Simulation summary

Compound; Symmetry; System; Functional; Remark; Result; observed
CaMnS2O8; C2/m, #12; with the lattice vectors of CaCoS2O8; B3LYP; -; maximum site-projected spin moment 4.403 Bohr magnetons; -
Ti3RhCo2; P4/mmm, #123; -; PBEsol; doubtful; maximum site-projected spin moment 0.497 Bohr magnetons; -
CdMnTe2; Pmm2, #25; -; PBEsol+SOC; not the ground state; "maximum site-projected spin moment 4.310 Bohr magnetons; largest magnitude of the atomic orbital moment μL 0.028 Bohr magnetons"; -
PbSc2RuO6; R3, #146; +2% (0001) biaxial strain; r2SCAN; -; "maximum site-projected spin moment 1.293 Bohr magnetons; strain energy 8.067 meV per atom; average in-plane stress (tensile positive) 5.105 GPa"; -
SnMn2S6; P-3m1, #164; with the lattice vectors of TiMn2S6; HSE06; -; maximum site-projected spin moment 3.413 Bohr magnetons; -
NiWO4; P2/c; +2% biaxial strain in the (001) plane, other dimensions held; HSE06; not the ground state; "maximum site-projected spin moment 1.771 Bohr magnetons; strain energy 9.246 meV per atom; average in-plane stress (tensile positive) 6.626 GPa"; unstrained NiWO4 (P2/c): ordered moment = 2.25 μB (single crystal, for Ni, single-crystal neutron diffraction)
CeZrPd2Sb2; C2/m; +3% uniaxial strain along [11-20]; HSE06; -; maximum site-projected spin moment 0.994 Bohr magnetons; -
Au2CrO2; P-3m1; +1% biaxial strain in the (0001) plane; r2SCAN+SOC; -; "maximum site-projected spin moment 2.728 Bohr magnetons; largest magnitude of the atomic orbital moment μL 0.025 Bohr magnetons"; -
BaMn2Sb2O; P4/mmm, #123; with the lattice vectors of BaMn2As2O; HSE06; -; maximum site-projected spin moment 4.013 Bohr magnetons; -
V2TiS5Te; P3m1, #156; -; HISS; -; maximum site-projected spin moment 1.431 Bohr magnetons; -
VInBiF6; P3, #143; -; N12-SX; -; maximum site-projected spin moment 2.682 Bohr magnetons; -
BaRuF6; R-3m; -; HSE06; -; maximum site-projected spin moment 1.676 Bohr magnetons; -
VS2; P6_3/mmc, #194; with the lattice vectors of NbS2; HSE06+D3(BJ); -; maximum site-projected spin moment 1.170 Bohr magnetons; -
CaFeF6; R-3, #148; -; PBEsol+SOC; -; "maximum site-projected spin moment 1.728 Bohr magnetons; largest magnitude of the atomic orbital moment μL 0.201 Bohr magnetons"; -
KGdTe2; R-3m, #166; uniaxial strain ∥ [0001]: -0.8%; PBEsol; -; "maximum site-projected spin moment 6.954 Bohr magnetons; strain energy 0.242 meV per atom; uniaxial stress (tension positive) -0.277 GPa"; -
VFeF6; R-3; -; optB88-vdW+U+SOC; -; "maximum site-projected spin moment 4.365 Bohr magnetons; largest magnitude of the atomic orbital moment μL 0.056 Bohr magnetons"; -